Simulation summary

Ag₂CrO₄ in Fd3̄m / r2SCAN+U / computed min. direct gap: 1.49 eV
H₁₂K₃LiO₂₀S₄ in P1 / r2SCAN+rVV10 / volume: 11.3 Å3/atom
CoIBr in I212121 / r2SCAN+U+rVV10 / E_form: -0.45 eV/atom
CeP in Fm3̄m / r2SCAN (remark: the magnetic order is undecided) / largest local moment: 0.87 μB / magnetization: 0.20 T / unsigned degree of spin polarisation at E_F: 86 % / lowest energy among non-FM spin configurations, referenced to FM: 2 meV per magnetic atom; vs observed: ordered moment = 0.8 μB (for Ce, at a low temperature)
Sr8LaMn in P-3m1 / r2SCAN / mass density: 2.88 g/cm³ / E_coh per atom: 2.14 eV/atom / density of states at the Fermi energy: 0.70 per eV per atom
CoF4 in R-3 / r2SCAN+U / computed band gap: 1.14 eV
EuO₆TaTi in Cm / r2SCAN (remark: the magnetic order is undecided) / largest local moment: 5.96 μB / magnetization: 0.59 T / lowest energy among non-FM spin configurations, referenced to FM: 0.0 meV per magnetic atom
TlOF in Cmcm / r2SCAN+rVV10 / volume: 16.4 Å3/atom
La₃LiS₇Sn in P6₃ / r2SCAN / electronic dielectric permittivity ε_el (r2SCAN meta-GGA): 6.44
InNY₃ in Pm3̄m / PBE / mass density: 5.86 g/cm³ / E_hull (compound itself excluded from the hull): -109 meV per atom / E_coh per atom: 5.06 eV/atom / density of states at the Fermi energy: 0.41 per eV per atom
BiF₆NaSr in P3 / r2SCAN / mass density: 5.84 g/cm³ / E_hull (compound itself excluded from the hull): -19 meV per atom / E_coh per atom: 4.42 eV/atom
Cl₈OSb₂ in P1 / r2SCAN+D4 / E_form: -0.94 eV/atom
CrRu3Si3Te in R3 / r2SCAN / bulk elastic modulus: 104 GPa
GeMnRh in Ima2 / PBE / magnetization M: 1.28 μ_B/atom
CsF₃O₃Ru in R3 / r2SCAN+rVV10 / magnetization M: 0.00 μ_B/atom
AsCsFeHg in P4/nmm / PBE / magnetization M: 0.00 μ_B/atom
MgMnBrCl3 in Cc / r2SCAN+U+rVV10 / magnetization M: 0.00 μ_B/atom
Fe₆Li₁₇N₁₂ in I222 / r2SCAN / E_form: -0.53 eV/atom
CuNi₂Pd₄Zn in P4/mmm / r2SCAN / E_form: -0.16 eV/atom
Cs₂La₂O₁₀Ti₃ in I4/mmm / r2SCAN / computed min. direct gap: 2.62 eV
spinel CoRh₂S₄, double counting: following, kelvin: 600 / PBEsol+DMFT at 600 K / magnetic-ion contribution to the states at the poorer edge of that gap: 25 %
O₆Ru₂Sr in P3̄1m / PBE / magnetization M: 0.00 μ_B/atom
Cs6NaSbTe in P-6 / r2SCAN / magnetization M: 0.00 μ_B/atom
CeB6 in Pm-3m / r2SCAN / volume: 10.1 Å3/atom; vs observed: volume = 10.16 Å³/atom (338 K, diffraction)
Mg3PN in Pm-3m / r2SCAN / mass density: 2.72 g/cm³ / E_hull (compound itself excluded from the hull): 11 meV per atom
Cu₂MnO₃ in Cmc2₁, transition: Curie / PBE linear response, Monte Carlo / linear-response Curie temperature T_C: 350 K
AcGe₂Zn₂ in I4/mmm / r2SCAN+rVV10 / shear elastic modulus: 27 GPa / Young's modulus: 71 GPa
Hf3Rh3Sb2As in Imm2 / r2SCAN / magnetization M: 0.00 μ_B/atom
Na₃O₇W₂ in I4/mmm / r2SCAN+U / computed band gap: 0.00 eV
LuSnTi in I4/mmm / r2SCAN / mass density: 8.16 g/cm³ / E_hull (compound itself excluded from the hull): 9 meV per atom / E_coh per atom: 4.66 eV/atom / density of states at the Fermi energy: 0.51 per eV per atom
Ni₇TeZn₂ in P4/nmm / PBE / E_form: -0.14 eV/atom
NaB3O5 in P21 / r2SCAN+rVV10 / mass density: 2.65 g/cm³ / E_hull (compound itself excluded from the hull): 22 meV per atom / E_coh per atom: 6.37 eV/atom; vs observed: (Na2O)0.25(B2O3)0.75 (alloy, amorphous): density = 2.266 g/cm³ (annealed glass, batch composition, Archimedes in kerosene)